Al2ScB2N5 [Imm2] (same cell size and shape as GaAl2B2N5) was studied in PET-OMat-S (machine-learned potential) (remark: without LO-TO splitting), where its highest optical phonon frequency at Γ equals 959 cm-1. Cu2RbK3Sb2 [Pm] was studied in PBEsol (remark: without LO-TO splitting), where its highest optical phonon frequency at Γ equals 247 cm-1. Ni4TiSc [F-43m] was studied in PET-OMat-S (machine-learned potential) (remark: without LO-TO splitting), where its highest optical phonon frequency at Γ equals 369 cm-1. Within SevenNet-0 (machine-learned potential), CdSiF6 [R-3] (remark: without LO-TO splitting) is found to have a highest optical phonon frequency at Γ of 672 cm-1. Within PBEsol, Y2O2Se [P-3m1] (uniaxially strained by -1% along [11-20]) (remark: without LO-TO splitting) is found to have a highest optical phonon frequency at Γ of 455 cm-1. Within PET-OMAD-S (machine-learned potential), CuAl2SbSe2 [I-4m2] (remark: without LO-TO splitting) is found to have a highest optical phonon frequency at Γ of 361 cm-1. HgMgTe2 [C2/m] was studied in PBEsol (remark: without LO-TO splitting), where its highest optical phonon frequency at Γ equals 221 cm-1. C15 NbCr2 [Fd-3m] (+2.4% uniaxial strain along [110], other dimensions held) was studied in HSE06 (remark: without LO-TO splitting), where its highest optical phonon frequency at Γ equals 397 cm-1. Zn3GaCu2 [P-4m2] was studied in MACE-MPA-0 (machine-learned potential) (remark: without LO-TO splitting), where its highest optical phonon frequency at Γ equals 198 cm-1. SnMg6O8 [Fm-3m] was studied in MACE-MPA-0 (machine-learned potential) (remark: without LO-TO splitting), where its highest optical phonon frequency at Γ equals 615 cm-1. low-pressure Mg3BN3 (under biaxial strain of +1% in the (11-20) plane) was studied in PBEsol (remark: without LO-TO splitting), where its highest optical phonon frequency at Γ equals 1801 cm-1. Within r²SCAN, SnCoMg2 [P63/mmc] (uniaxially strained by -2% along [11-20]) (remark: without LO-TO splitting) is found to have a highest optical phonon frequency at Γ of 295 cm-1. Sn2NbTiAs2 [P4mm] was studied in SevenNet-0 (machine-learned potential) (remark: without LO-TO splitting), where its highest optical phonon frequency at Γ equals 257 cm-1. Within PBEsol, Ba4PC [P2/m] (remark: without LO-TO splitting) is found to have a highest optical phonon frequency at Γ of 304 cm-1. Within r²SCAN+D3(BJ), Zn2F3I [Cm] (remark: without LO-TO splitting) is found to have a highest optical phonon frequency at Γ of 487 cm-1. Experimentally, CrN (Fm-3m) has a highest zone-centre phonon of 403 cm⁻¹ (film, 300 K, far-infrared ellipsometry). Within PBEsol, CrN [P-6m2] (remark: without LO-TO splitting) is found to have a highest optical phonon frequency at Γ of 604 cm-1. Within EAM (force field), AgAl4 [R-3m] (remark: without LO-TO splitting) is found to have a highest optical phonon frequency at Γ of 289 cm-1. SnSi3 [P-6m2] (uniaxially strained by +1% along [0001]) was studied in r²SCAN (remark: without LO-TO splitting), where its highest optical phonon frequency at Γ equals 459 cm-1. Within r²SCAN, NaPCO [R-3] (remark: without LO-TO splitting) is found to have a highest optical phonon frequency at Γ of 1104 cm-1. Within BEEF-vdW, BaPdH2 [R-3m] (remark: without LO-TO splitting) is found to have a highest optical phonon frequency at Γ of 1713 cm-1. Within PBEsol, Zn3Be2SSe4 [R3m] (6 GPa) (remark: without LO-TO splitting) is found to have a highest optical phonon frequency at Γ of 587 cm-1. Within PET-OMAD-S (machine-learned potential), Pd6ZrSb [P4/mmm] (remark: without LO-TO splitting) is found to have a highest optical phonon frequency at Γ of 187 cm-1. Within PBEsol, Ca4Mn4Sn3Ge [I4mm] (on the lattice of Sr4Mn4Sn3Ge) (remark: without LO-TO splitting) is found to have a highest optical phonon frequency at Γ of 205 cm-1. Ag2CdSiSSe3 [Cm] was studied in SevenNet-0 (machine-learned potential) (remark: without LO-TO splitting), where its highest optical phonon frequency at Γ equals 435 cm-1. BiN2F5 [Immm] was studied in PET-OMAD-S+D3(BJ) (machine-learned potential) (remark: without LO-TO splitting), where its highest optical phonon frequency at Γ equals 2382 cm-1. Within PET-MAD-S 1.6 (machine-learned potential), Sn4Au2Pd [R-3m] (uniaxially strained by +1% along [0001]) (remark: without LO-TO splitting) is found to have a highest optical phonon frequency at Γ of 171 cm-1. Sc2SiSe [R-3m] was studied in MACE-MPA-0 (machine-learned potential) (remark: without LO-TO splitting), where its highest optical phonon frequency at Γ equals 334 cm-1. Within PET-OMAD-S (machine-learned potential), PbBeSb2 [I-42d] (under biaxial strain of -1% in the (100) plane) (remark: without LO-TO splitting) is found to have a highest optical phonon frequency at Γ of 499 cm-1. Within PBEsol, CdHgS2 [P3m1] (+1.2% biaxial strain in the (0001) plane) (remark: without LO-TO splitting) is found to have a highest optical phonon frequency at Γ of 285 cm-1. Sn3GeSi6 [R3m] was studied in PET-MAD-S 1.6+D3(BJ) (machine-learned potential) (remark: without LO-TO splitting), where its highest optical phonon frequency at Γ equals 469 cm-1. Within HISS, NiCr [P4/mmm] (remark: without LO-TO splitting) is found to have a highest optical phonon frequency at Γ of 339 cm-1. NbTa2C2 [R-3m] was studied in PET-OMAD-S (machine-learned potential) (remark: without LO-TO splitting), where its highest optical phonon frequency at Γ equals 630 cm-1.